Computed values

| formula | symmetry | system | measured | theory | remark | result |
|---|---|---|---|---|---|---|
| GaAlCuCo2Ti | Pmc21, no. 26 | 2 + 2 superlattice | - | r2SCAN | - | mean density of states in a window of roughly ±0.4 eV centred on E_F 0.550 states/eV per atom |
| indium bromide InBr | Fm-3m, no. 225 | - | InBr (Cmcm): formation enthalpy = -173.8 kJ/mol (298 K) | r2SCAN | doubtful: it includes the strain energy of another functional's geometry | heat of formation -0.79 eV atom⁻¹ |
| SnCsClBr2 | Amm2, no. 38 | - | SnCsClBr2 (alloy, Pm-3m): band gap = 2.1 eV (diffuse reflectance) | HSE06 | - | calculated VBM–CBM gap 0.64 eV |
| GaAl2InAsPSb2 | P1, no. 1 | 1 + 1 superlattice | - | MN15 | - | calculated VBM–CBM gap 2.78 eV |